First-principles data

Measurements on NiSi (Pnma) find a = 5.173, b = 3.338, c = 5.605 Å (diffraction, on the paper's own axes) and a density of 5.92 g/cm³ (orthorhombic, theoretical density). Calculations on MnP-type NiSi (space group Pnma) with r²SCAN yield a lattice constant a of 5.136 Å, a lattice constant b of 3.323 Å, a lattice constant c of 5.579 Å, a density of 6.054 g/cm³ and a mean distance to the nearest neighbour of 2.264 Å.

Experiment gives InGaS3 (Cmc21) a = 3.811, b = 19.06, c = 6.194 Å (on the paper's own axes). With r2SCAN+D3(BJ), we obtain for InGaS3 (space group Cmc21) a lattice constant a of 3.762 Å, a lattice constant b of 19.23 Å, a lattice constant c of 6.154 Å, a density of 4.188 g/cm³, a mean distance to the nearest neighbour of 2.327 Å and a shortest distance from S to its first shell of neighbours of 2.230 Å.

Calculations on Au₂Cu₃ (space group I4/mmm) (pressure: 12 GPa) with r²SCAN yield a lattice constant a of 3.000 Å, a lattice constant c of 14.49 Å, a density of 14.89 g/cm³, a mean distance to the nearest neighbour of 2.536 Å, a shortest distance from Cu to its first shell of neighbours of 2.439 Å and a longest distance from Cu to its first shell of neighbours of 3.020 Å.

With r2SCAN+D3(BJ), we obtain for NOClF4 (space group I4cm) a lattice constant a of 6.032 Å, a density of 2.405 g/cm³, a mean distance to the nearest neighbour of 1.594 Å, a shortest distance from Cl to its first shell of neighbours of 1.734 Å and a longest distance from Cl to its first shell of neighbours of 1.900 Å.

Measurements on Ga (complex, Cmce) find a density of 5.91 g/cm³ (298 K). With r²SCAN, we obtain for gallium (space group R3̄m) a lattice constant a of 7.000 Å, a density of 5.343 g/cm³, a mean distance to the nearest neighbour of 2.519 Å and a mean distance from Ga to its 6 nearest neighbours of 2.624 Å.

Calculations on Al3P2Sb (space group P3m1) with r²SCAN yield a lattice constant a of 4.029 Å, a lattice constant c of 9.924 Å, a density of 3.151 g/cm³, a mean distance to the nearest neighbour of 2.415 Å, a shortest distance from Sb to its first shell of neighbours of 2.568 Å and a longest distance from Sb to its first shell of neighbours of 2.655 Å.

With r²SCAN, we obtain for AlGaGe₂Ta₈ (space group P422) (under biaxial strain of -1.2% in the (001) plane) a lattice constant a of 6.195 Å, a lattice constant c of 5.179 Å, a density of 14.12 g/cm³, a mean distance to the nearest neighbour of 2.635 Å, a shortest distance from Ta to its first shell of neighbours of 2.658 Å and a longest distance from Ta to its first shell of neighbours of 3.313 Å.

With r²SCAN, we obtain for Br₆LaNaSr (space group P3) a lattice constant a of 8.070 Å, a lattice constant c of 4.693 Å, a density of 4.573 g/cm³ and a mean distance to the nearest neighbour of 3.080 Å.

In experiments on SrZnO2 (Pnma), a = 5.84, b = 3.35, c = 11.37 Å (diffraction, on the paper's own axes). Calculations on strontium zinc oxide (space group Pnma) with r²SCAN yield a lattice constant a of 5.818 Å, a lattice constant b of 3.337 Å, a lattice constant c of 11.33 Å, a density of 5.587 g/cm³ and a mean distance to the nearest neighbour of 2.110 Å.

With r²SCAN, we obtain for AlLa₂O₆Sc (space group R3̄) a lattice constant a of 5.574 Å, a lattice constant c of 13.45 Å, a density of 6.136 g/cm³ and a mean distance to the nearest neighbour of 2.032 Å.

With HSE, we obtain for AcGaF6 (space group R-3m) a lattice constant a of 7.161 Å, a lattice constant c of 6.960 Å, a density of 6.620 g/cm³, a mean distance to the nearest neighbour of 1.983 Å, a shortest distance from Ga to its first shell of neighbours of 1.886 Å and a longest distance from Ga to its first shell of neighbours of 1.886 Å.

As measured, TaC (Fm-3m) has a = 4.456 Å and a density of 14.5 g/cm³ (fcc). With r²SCAN, we obtain for rock-salt TaC (space group Fm-3m) a lattice constant a of 4.463 Å, a density of 14.42 g/cm³, a mean distance to the nearest neighbour of 2.231 Å and a mean distance from Ta to its 6 nearest neighbours of 2.231 Å.